Computed values

Sn2Sb2STe4 in P-3m1 | DFT (LDA) (remark: doubtful: it includes the strain energy of another functional's geometry) | formation enthalpy: -0.22 eV atom⁻¹
ScCo2Ag in P4/mmm | WC (remark: doubtful: it includes the strain energy of another functional's geometry) | formation enthalpy: 0.01 eV atom⁻¹
RbHBrI in Pm | DFT-PBEsol | formation enthalpy: -1.01 eV atom⁻¹
Y3Zn2Al in P4/mmm | SevenNet-0 (machine-learned potential) | formation enthalpy: -0.41 eV atom⁻¹
Ti2Re in P-3m1 | rev-vdW-DF2 | formation enthalpy: -0.30 eV atom⁻¹
KNa2Bi in Fm-3m | PBEsol+D3(BJ) | formation enthalpy: -0.51 eV atom⁻¹
Pd2Ni2GeSi in P4mm | DFT-r2SCAN | formation enthalpy: -0.54 eV atom⁻¹
Ag4Al in C2/m | DFT (LDA) | formation enthalpy: -0.10 eV atom⁻¹
Sr2AgSi in Amm2 | DFT-HSE06 (remark: doubtful: it includes the strain energy of another functional's geometry) | formation enthalpy: -0.28 eV atom⁻¹
Li3LuBr6 in R3 | DFT-r2SCAN | formation enthalpy: -1.98 eV atom⁻¹
HfSnGe2O8 in Cmmm | DFT (LDA) | formation enthalpy: -2.42 eV atom⁻¹
TiTaAl2 in P2/m | RPA@r2SCAN (remark: doubtful: it includes the strain energy of another functional's geometry) | formation enthalpy: -0.14 eV atom⁻¹
CaTaP2 in R-3m | PET-OMAD-S (machine-learned potential) | formation enthalpy: -0.97 eV atom⁻¹
Mg6S5Se in C2/m | PET-MAD-S 1.6 (machine-learned potential) | formation enthalpy: -1.66 eV atom⁻¹
NbAu2 in Cmcm | DFT-PBEsol | formation enthalpy: -0.14 eV atom⁻¹
Ca8N4Se in F-43m | DFT-r2SCAN | formation enthalpy: -1.07 eV atom⁻¹
TaNbCN in Imm2 | DFT (LDA) | formation enthalpy: -1.05 eV atom⁻¹
Sr2CdP2 in Cmc2_1 | DFT-HSE06 | formation enthalpy: -1.02 eV atom⁻¹
CsK2Ag3Sb2 in R-3m | PET-OMat-S+D3(BJ) (machine-learned potential) | formation enthalpy: -0.31 eV atom⁻¹
Mg2CdSc6Zn3 in Cmmm | rVV10 (remark: doubtful: it includes the strain energy of another functional's geometry) | formation enthalpy: -0.25 eV atom⁻¹
Cs2KIrH6 in Fm-3m | RPA@r2SCAN | formation enthalpy: -0.38 eV atom⁻¹
Sc3Sb in Pm-3n | DFT-PBEsol | formation enthalpy: -0.52 eV atom⁻¹
MgHgZnSe3 in Cm | DFT-PBEsol | formation enthalpy: -0.68 eV atom⁻¹
Mg3Zn2O5 in I4/mmm | DFT (LDA) (remark: doubtful: it includes the strain energy of another functional's geometry) | formation enthalpy: -2.69 eV atom⁻¹
GaAlNSb in Cc | PET-OMat-S (machine-learned potential) | formation enthalpy: -0.26 eV atom⁻¹
Ga2SeTe2 in Cc | r2SCAN+D3(BJ)-ATM (remark: doubtful: it includes the strain energy of another functional's geometry) | formation enthalpy: -0.48 eV atom⁻¹
CaAg2Se2 in P-3m1 | PET-OMAD-S+D3(BJ) (machine-learned potential) | formation enthalpy: -0.83 eV atom⁻¹
Pt4GaSi in P4/mmm | LAK | formation enthalpy: -0.71 eV atom⁻¹
Mg2Zn3STe4 in R3m | MS-B86bl (remark: doubtful: it includes the strain energy of another functional's geometry) | formation enthalpy: -0.70 eV atom⁻¹
TaWAs2 in Imm2 | PET-OMAD-S (machine-learned potential) | formation enthalpy: -0.25 eV atom⁻¹
rock-salt InSe in Fm-3m | RPA@r2SCAN | formation enthalpy: -0.51 eV atom⁻¹ [measured: InSe (R3m): formation enthalpy = -118 kJ/mol (at 298 K)]
Ga7P2As3Sb2 in R3m | DFT (LDA) (remark: doubtful: it includes the strain energy of another functional's geometry) | formation enthalpy: -0.26 eV atom⁻¹